DFT results

compound & space group & system & theory & remark & result & measured \\
\hline
Na$_{3}$BiO$_{4}$ & P2/c & (10$\bar{1}$) face & DFT-r2SCAN & - & E$_{surf}$ 0.61 J/m2 & - \\
manganese(VI) oxide (MnO$_{3}$) & Ama2 & - & DFT-r2SCAN & - & volume per atom 14.3 Å³ per atom & - \\
CsSr$_{4}$YAs$_{4}$ & P2$_{1}$/m & - & DFT-r2SCAN & - & volume per atom 36.6 Å³ per atom & - \\
V$_{6}$Mo$_{13}$N$_{20}$ & P$\bar{3}$1m & - & DFT-r2SCAN & - & modulus of rigidity (G) 249.7 GPa; E 606 GPa & - \\
K2NiF4-type Ca2GeO4 & I4/mmm & (110) surface & DFT-r2SCAN & may be polar & E$_{surf}$ 2.40 J/m2 & - \\
Fe$_{3}$IrCd & P4/nmm & - & DFT-r2SCAN & - & density 11.15 g/cm3; signed distance to the hull of all other phases (positive above) 92 meV per atom; E$_{coh}$ 4.48 eV per atom; Fermi-level density of states 0.50 per eV per atom & - \\
Sr$_{2}$MgAlN$_{3}$ & P$\bar{1}$ & - & DFT-r2SCAN & - & ΔH$_{f}$ -1.07 eV per atom & - \\
Fe$_{3}$CrO$_{8}$ & Cmmm & - & DFT-r2SCAN & the magnetic order is undecided & magnetic moment 0.17 μB per atom & - \\
Fe2PdAg & P4/nmm & - & DFT-r2SCAN & the magnetic order is undecided & magnetic moment 0.66 μB per atom & - \\
Gd$_{6}$WO$_{12}$ & R$\bar{3}$ & - & DFT-r2SCAN & - & modulus of rigidity (G) 68 GPa; E 178 GPa & - \\
InMoO₄Zn & Imma & - & r2SCAN+U & - & largest local moment 1.76 Bohr magnetons; min(E$_{non}$-FM) − E$_{FM}$ -125 meV per magnetic atom & - \\
nickel ferrite (NiFe$_{2}$O$_{4}$) & I2$_{1}$2$_{1}$2$_{1}$ & - & r2SCAN+U & - & modulus of rigidity (G) 75 GPa; E 198 GPa & NiFe2O4 (Fd-3m): shear modulus 73.4 GPa (polycrystal, 298 K), Young's modulus 180 GPa \\
potassium trifluoroargentate(II) (KAgF$_{3}$) & Pnma & - & DFT-r2SCAN & - & volume per atom 16.1 Å³ per atom & volume 16.09 Å³/atom (293 K, diffraction) \\
Y$_{2}$WN$_{4}$ & P2$_{1}$/c & - & DFT-r2SCAN & - & density 7.02 g/cm3; signed distance to the hull of all other phases (positive above) -8 meV per atom; E$_{coh}$ 6.49 eV per atom & - \\
Re$_{2}$TcO$_{7}$ & I$\bar{4}$m2 & - & DFT-r2SCAN & - & ΔH$_{f}$ -1.54 eV per atom & - \\
BaSc2Sn3 & I4/mmm & - & DFT-r2SCAN & the magnetic order is undecided & largest local moment 0.31 Bohr magnetons; saturation magnetic polarisation J$_{s}$ 0.00 T; Fermi-level spin polarization magnitude 0.00 %; min(E$_{non}$-FM) − E$_{FM}$ -2 meV per magnetic atom & - \\
Ir$_{2}$VO$_{7}$ & P4/nmm & - & r2SCAN+rVV10 & - & density 7.55 g/cm3; signed distance to the hull of all other phases (positive above) 313 meV per atom; E$_{coh}$ 5.17 eV per atom; Fermi-level density of states 0.22 per eV per atom & - \\
SrScIO$_{6}$ & P312 & - & DFT-HSE06 & - & theoretical minimum direct band gap 4.59 eV & - \\
CoRuO$_{2}$(BO$_{3}$) & P2$_{1}$/c & - & r2SCAN+U & - & density 5.55 g/cm3; signed distance to the hull of all other phases (positive above) 84 meV per atom & - \\
Ti6Fe24AlSi17 & Immm & (112) surface, no spin & DFT-r2SCAN & - & E$_{surf}$ 2.99 J/m2 & - \\
MnGeSi$_{2}$N$_{5}$ & P2$_{1}$/m & - & DFT-r2SCAN & - & volume per atom 11.2 Å³ per atom & - \\
ZnNi3O4 & Cmmm & - & r2SCAN+U & - & theoretical minimum direct band gap 2.30 eV & - \\
ScGa$_{3}$O$_{3}$ & C2/m & - & DFT-r2SCAN & - & volume per atom 14.2 Å³ per atom & - \\
NiSi9 & R-3m & - & DFT-r2SCAN & - & ΔH$_{f}$ -0.09 eV per atom & - \\
Nb$_{2}$Mn$_{3}$Si & P6$_{3}$/mmc & (10$\bar{1}$2) face & DFT-r2SCAN & - & E$_{surf}$ 2.56 J/m2 & - \\
ThMnSi$_{2}$ & Cmcm & - & DFT-r2SCAN & - & volume per atom 18.4 Å³ per atom & - \\
Co$_{2}$Ga & I4/mmm & - & DFT-r2SCAN & - & largest local moment 1.74 Bohr magnetons; saturation magnetic polarisation J$_{s}$ 1.07 T; Fermi-level spin polarization magnitude 58 %; min(E$_{non}$-FM) − E$_{FM}$ 35 meV per magnetic atom & - \\
Zn2(CO3)S & P2 & - & r2SCAN+rVV10 & - & density 4.37 g/cm3; signed distance to the hull of all other phases (positive above) 37 meV per atom; E$_{coh}$ 4.64 eV per atom & - \\
SrTiNb$_{2}$N$_{5}$ & P4/nbm & - & DFT-r2SCAN & - & magnetic moment 0.00 μB per atom & - \\
TiTa$_{2}$AgZnSn$_{2}$Ge & Cm & - & DFT-r2SCAN & - & volume per atom 19.1 Å³ per atom & - \\
Zn3Co2MnO6 & Pm & - & r2SCAN+U & - & spin rotation per unit length along the spiral propagation direction 292 ° per nm; real-space periodicity of the spiral magnetic order 12 Å; deviation from collinearity of the nearest mutually rotated spins in the spin spiral 85 deg & - \\
Cu$_{2}$Mo$_{2}$O$_{5}$ & Pmma & - & r2SCAN+rVV10 & - & magnetic moment 0.00 μB per atom & - \\